SCAN run on Ta2O5 (space group Cmmm), -1.6% (001) biaxial strain finished: hole eff. mass (directional harmonic avg.) = 2.077 m₀
DFT-PBEsol run on YScTa2Ga4As4 (space group C222) finished: longest Y–X distance (X = first-shell neighbor) = 3.415 Å
DFT-PBEsol run on Zr2Fe3Ge (space group P6_3/mmc), non-spin-polarized (remark: doubtful) finished: DOS within ~0.4 eV of E_F = 1.491 states/eV per atom
MACE-MPA-0 (machine-learned potential) run on Ca2AuN (space group Fm-3m) finished: heat of formation = -0.27 eV per atom
PBEsol+D3(BJ) run on ordered Ga0.5Al0.5Bi (space group P3m1), +3% (0001) biaxial strain finished: DOS within ~0.2 eV of E_F = 0.062 states/eV per atom
DFT-PBE run on gamma-MgH2 (space group Pbcn), +1% (001) biaxial strain finished: lowest q = 0 optical phonon frequency ν_opt (minus sign if imaginary) = 173.8 cm-1, one-third of the trace of the high-frequency dielectric tensor = 4.010, polarization-averaged long-wavelength refractive index = 2.003 [lab value: unstrained MgH2 (P42/mnm): refractive index 1.95 (at 589 nm, middle principal value)]
HSE06@PBE run on rutile SnO2, +2.4% (001) biaxial strain finished: calculated lowest direct band-gap energy E_dir = 2.486 eV [lab value: unstrained SnO2 (P42/mnm): band gap 3.6 eV (bulk)]
PBE+D3 run on ordered Sn0.25Ge0.75O2 (space group Immm), +2.4% uniaxial deformation along [010], cell otherwise fixed finished: calculated band gap = 0.73 eV
DFT-PBE run on FeMn3Te4 (space group C2/m) finished: electronic density of states at the Fermi level N(E_F) = 0.773 states/eV per atom, near-E_F spin polarization = 78.24 %, largest atomic spin magnetic moment = 3.888 μ_B
MS2 run on HfSnSe2Te2, two-dimensional structure (remark: doubtful) finished: electron work function = 5.33 eV
DFT-PBE run on LaAg2Al3 (space group P6/mmm) finished: volume per atom = 20.3 Å^3/atom
LAK run on Cs2PbSnBr2Cl4 (space group I4/mmm) finished: calculated band gap = 1.61 eV
DFT-PBEsol run on PbSn2SSe2 (space group P-3m1), -1.2% (11-20) biaxial strain (remark: without LO-TO splitting) finished: highest optical phonon frequency at Γ = 202 cm-1
HSE06@PBE run on high-temperature clinoenstatite (MgSiO3) (space group C2/c), -0.75% (001) biaxial strain finished: calculated lowest direct band-gap energy E_dir = 6.513 eV [lab value: unstrained MgSiO3 (enstatite, Pbca): band gap 8.8 eV (300 K, normal-incidence specular reflectance)]
PET-MAD-S 1.6 (machine-learned potential) run on Ni5Ge3 (space group C2/c), -2% biaxial strain in the (100) plane finished: volume per atom = 11.9 Å^3/atom
optB86b-vdW run on Co2Ag2AlAs (space group P3m1), +4.5% uniaxial strain along [0001], other dimensions held finished: DOS within ~0.2 eV of E_F = 0.697 states/eV per atom, total energy per atom referenced to zero strain = 8.686 meV/atom, axial stress under uniaxial loading (tensile positive) = 3.986 GPa
DFT-PBE run on Zr5CuPb3 (space group P6_3/mcm) finished: volume per atom = 22.1 Å^3/atom
DFT-PBE run on LaLu3S4 (space group Pm-3m) finished: G_H = 37.98 GPa, VRH Young's modulus = 100.5 GPa, elastic constant C11 = 234.7 GPa, elastic constant C12 = 24.52 GPa, elastic constant C44 = 16.06 GPa, Poisson's ratio (Hill) = 0.323
DFT-PBE run on Nb4FeP (space group P4/mcc) finished: largest atomic spin magnetic moment = 0.000 μ_B
DFT-r2SCAN run on ReRu (space group R-3m) finished: DOS within ~0.2 eV of E_F = 0.939 states/eV per atom, mean Fermi velocity ⟨v_F⟩ = 5.843 10⁵ m/s
GFN1-xTB (tight binding) run on CoPtNi2Si4 (space group P2_1/m), +1.6% (001) biaxial strain (remark: doubtful: it relaxed to a cell whose proportions differ from the given one's by over 8%) finished: volume per atom = 14.1 Å^3/atom
rev-vdW-DF2 run on SnSi4C3Ge2 (space group R3m) finished: DOS within ~0.2 eV of E_F = 0.228 states/eV per atom
SCAN run on alpha-cristobalite SiO2 finished: structural energy difference relative to the P213 form = -3.39 meV/atom
PET-OMAD-S (machine-learned potential) run on Sn (space group Ia-3) finished: volume per atom = 31.3 Å^3/atom [lab value: Sn (I41/amd): volume 27.05 Å³/atom (diffraction)]
HSE06@PBE run on Mg2ZnO3 (space group P-3m1), -2.4% biaxial strain in the (0001) plane finished: calculated band gap = 5.16 eV
DFT-PBEsol run on Cu2GaAlO4 (space group C2/m) finished: average distance from the Ga site to its 6 nearest neighbors = 1.981 Å
DFT-r2SCAN run on Ti3CN2 (space group P-3m1), +1.6% (0001) biaxial strain finished: DOS within ~0.2 eV of E_F = 0.382 states/eV per atom
HSE06@PBE run on HfGeSi4N8 (space group Pm), +1.5% uniaxial deformation along [010] finished: calculated band gap = 4.12 eV
LAK run on GaAl3As3Sb (space group Ima2) finished: hole eff. mass (directional harmonic avg.) = 0.229 m₀
PBE+D3(BJ)+SOC run on RbKMg2F6 (space group P4/mmm) finished: calculated lowest direct band-gap energy E_dir = 7.569 eV
DFT-PBEsol run on ordered Fe3Ge0.5Si0.5 (space group P4/mmm), -1% (001) biaxial strain finished: net magnetic moment μ = 1.53 μ_B/atom
DFT-PBE run on Zr7P4O8 (space group P-1) finished: volume per atom = 16.3 Å^3/atom